DFT results

monoclinic BiW2O7 [P2/c, no. 13] was studied in r2SCAN+U, where its K0 equals 101 GPa.
orthorhombic CaCu3O4 [Cmmm, no. 65] was studied in r2SCAN+U+rVV10, where its K0 equals 116 GPa.
Within r2SCAN+rVV10, monoclinic BeAs2O6 [C2, no. 5] is found to have a K0 of 53 GPa.
Experiment gives CoSi (P213) a bulk modulus of 207 GPa. monoclinic cobalt monosilicide [C2/m, no. 12] was studied in r2SCAN, where its K0 equals 214 GPa.